Computed values

We ran LDA on Ba$_3$SrNb$_2$O$_9$ (P$\bar{3}$m1) ((0001)-plane biaxial strain: +1.5%) and found that its m$_h$* (harmonic average over directions) is 1.594 m_e, its E$_{strained}$ − E$_{unstrained}$ is 3.896 meV/atom and its average in-plane stress (tensile positive) is 2.733 GPa.
We ran PBEsol on monoclinic BaBiO3 (C2/m) and found that its mean atomic volume is 16.4 Å3/atom. Experimentally, BaBiO3 (C2/m) has a volume of 16.35 Å³/atom (diffraction).
When MoSSe (P-6m2) (at 3 GPa) is calculated with PBE+D3(BJ), the volumetric strain is -4.676 %.
We ran PBE on K$_2$PtF$_6$ (P$\bar{3}$m1) and found that its cell parameter a is 5.911 Å, its lattice parameter c is 4.782 Å, its ρ$_{calc}$ is 4.444 g/cm3 and its average nearest-neighbor distance ⟨d$_{NN}$⟩ is 2.187 Å. As measured, K2PtF6 (P-3m1) has a = 5.76, c = 4.64 Å (trigonal).